A free-standing 2D crystal of indium monotelluride (InTe) was studied in HSE06@PBE, where its CBM depth below vacuum equals 3.5 eV.

Within PBEsol, rock-salt ScN (Fm-3m) (+3% biaxial strain in the (001) plane, other dimensions held) is found to have an energy relative to the unstrained structure of 29.37 meV/atom and a ⟨σ∥⟩ (tension positive) of 13.17 GPa.

Experiment gives unstrained Se (P3121) a volume of 26.10 Å³/atom (diffraction). Within rev-vdW-DF2, t-selenium (-2.25% uniaxial strain along [11-20]) (remark: doubtful: it relaxed to a cell whose proportions differ from the given one's by over 8%) is found to have a V/N of 25 Å³/atom.

Within HSE06@PBE, AlGaN2 (P3m1, no. 156) (+1.6% biaxial strain in the (0001) plane) is found to have a computed VBM–CBM gap of 4.0 eV.

Within r2SCAN, MoW6 (Fmmm, no. 69) (+2% biaxial strain in the (010) plane, other dimensions held) is found to have a density of states within about 0.2 eV of the Fermi energy of 0.448 states/eV per atom, an energy relative to the unstrained structure of 27.56 meV/atom and a ⟨σ∥⟩ (tension positive) of 13.37 GPa.

AlGaSc2N4 (R3m, no. 160) (at 3 GPa) was studied in LDA, where its V/N equals 10 Å³/atom.

Experimentally, unstrained SrCO3 (Pnma) has a volume of 12.84 Å³/atom (diffraction). calcite-type strontium carbonate (+3% uniaxial strain along [1-100]) was studied in SevenNet-l3i5+D3(BJ) (machine-learned potential), where its V/N equals 15 Å³/atom.

Ba3Ga3Si2NbO14 (P321, no. 150) was studied in LDA, where its V/N equals 14 Å³/atom.

VRhNaO4 (Pnma, no. 62) was studied in PBE+U, where its highest spin moment of any atom equals 1.320 μ_B.

When AlAg (R-3m) is measured, the volume is 17.18 Å³/atom (diffraction). AlAg (P-6m2, no. 187) was studied in MACE-MPA-0 (machine-learned potential), where its V/N equals 17 Å³/atom.

Al2LuYO6 (I-42m, no. 121) was studied in PBE, where its V/N equals 10 Å³/atom.

A free-standing 2D crystal of Ga2TeSe (+0.5% biaxial strain in its plane) was studied in PBEsol (remark: doubtful), where its ionization potential equals 5.5 eV.

AlInSc2N4 (I-4m2, no. 119) (+1.6% biaxial strain in the (100) plane, other dimensions held) was studied in PBEsol, where its energy relative to the unstrained structure equals 8.104 meV/atom and its ⟨σ∥⟩ (tension positive) equals 7.323 GPa.

Within MEAM (force field), AgZr (Pm-3m, no. 221) is found to have a shear modulus (VRH average) of 30.42 GPa, an E_VRH of 83.39 GPa, an energy difference ΔE with respect to the P4/nmm phase of -33.01 meV/atom and an isotropic Poisson ratio (VRH) of 0.371.

Measurements on YTaO4 (C2/c) find an optical gap of 5.0 eV (single crystal, absorption edge from Tauc plots of polarized transmittance). YTaO4 (P-4m2) was studied in HSE06, where its computed Eg (direct) equals 4.192 eV.

GaIn2LuO6 (R3, no. 146) was studied in vdW-DF, where its effective mass of electrons equals 0.21 m_0.

Sc4InN5 (R-3m) was studied in LDA, where its effective mass of electrons equals 0.35 m_0.

When SrRuO3 (orthorhombic) is measured, the saturation moment per atom is 0.28 μB (low temperature). Within PBEsol, cubic perovskite SRO is found to have a net magnetic moment μ of 0.3 μB per atom.

Within r2SCAN, AlRuMnTa (F-43m, no. 216) (-1.5% biaxial strain in the (001) plane, other dimensions held) is found to have a computed VBM–CBM gap of 0.0 eV.

ZnSiO3 (R-3) (on the lattice of ZnGeO3) was studied in HSE06@PBE, where its computed Eg (direct) equals 4.307 eV.

Within PBEsol, Li2Na2TeSe (R3m, no. 160) is found to have a shear modulus (VRH average) of 10.07 GPa, an E_VRH of 26.74 GPa, an elastic stiffness c11 of 37.32 GPa, an elastic stiffness c12 of 20.87 GPa and an elastic stiffness c13 of 18.88 GPa.

MgCuO2 (Pmn21) was studied in PBE, where its net magnetic moment μ equals 0.0 μB per atom.

Experimentally, MnSb2Se4 (C2/m) has a = 13.076, b = 3.965, c = 15.236 Å (single crystal, single-crystal X-ray diffraction, on the paper's own axes). MnSb2Se4 (C2/m, no. 12) (spins ferromagnetic) was studied in rVV10, where its lattice constant a equals 13.34 Å, its cell parameter along the b axis equals 4.050 Å, its cell parameter along the c axis equals 15.40 Å, its density equals 5.430 g/cm3, its average nearest-neighbor distance equals 2.687 Å and its conventional-cell β equals 115.5 deg.

As measured, Ni (Fm-3m) has an ordered moment of 0.6 μB (for Ni, reduced to saturation at 0 K). nickel (Ni) was studied in LDA, where its density of states within about 0.2 eV of the Fermi energy equals 1.632 states/eV per atom, its average Fermi velocity equals 2.898 10⁵ m/s, its spin polarisation of the electronic states near the Fermi level equals -79.00 % and its highest spin moment of any atom equals 0.615 μ_B.